Crystal	Symmetry	Functional	Eg^dir (evGW₀) [eV]	experimental value
Mg3TeSe2	C2/c, no. 15	evGW0 from r²SCAN	2.75	-
silicon monoselenide	Cmc2_1, no. 36	evGW0 from r²SCAN	1.54	-
Ga2Mg2SeS4	P-3m1, no. 164	evGW0 from r²SCAN	2.37	-
Ga2AlN3	Cmc21	evGW0 from r²SCAN	4.60	Ga2AlN3 (alloy, P63mc): band gap = 4.09 eV (film, photoluminescence peak)
CuPt-ordered Ga0.5Al0.5As	-	evGW0 from r²SCAN	2.07	-
ordered In0.75Ga1.25O3	Ia-3d, no. 230	evGW0 from r²SCAN	4.03	-
In5As3S3	Pmm2, no. 25	evGW0 from r²SCAN	1.23	-
SnIn2ZnP4	I-4, no. 82	evGW0 from r²SCAN	1.59	-
NbYCa2O6	P2_1/c, no. 14	evGW0 from r²SCAN	6.02	-
MgZn3Te4	I-42m	evGW0 from r²SCAN	2.91	MgZn3Te4 (alloy, F-43m): band gap = 2.4 eV (UV-vis-NIR transmittance)
ordered Mg0.75Zn0.25Te	P-43m, no. 215	evGW0 from r²SCAN	3.59	-
strontium magnesium tantalate	P-3m1, no. 164	evGW0 from r²SCAN	6.14	-
pyrochlore scandium pyrogermanate	-	evGW0 from r²SCAN	7.06	-
HfMgN2	R-3m, no. 166	evGW0 from r²SCAN	3.71	-
zinc-blende beryllium telluride	-	evGW0 from r²SCAN	5.16	smallest direct gap = 4.1 eV (298 K)
SnGa4Sb2Se	I-42m, no. 121	evGW0 from r²SCAN	0.56	-
CdHgTeSe	I2_12_12_1, no. 24	evGW0 from r²SCAN	0.61	-
monoclinic double perovskite MoCaSr2O6	-	evGW0 from r²SCAN	4.63	band gap = 2.7 eV (powder, diffuse reflectance)
ZnAlAsSe	R3m	evGW0 from r²SCAN	2.88	-
sodium selenate	P2_1/c, no. 14	evGW0 from r²SCAN	5.14	-
ZnMg2O3	P-3m1, no. 164	evGW0 from r²SCAN	6.40	-
zinc-blende CdSe	F-43m	evGW0 from r²SCAN	1.79	band gap = 1.7 eV (sphalerite, 300 K, direct)
skutterudite Ir2Sn3Te3	R-3, no. 148	evGW0 from r²SCAN	1.20	-
SnZrSe4	P-3m1, no. 164	evGW0 from r²SCAN	1.95	-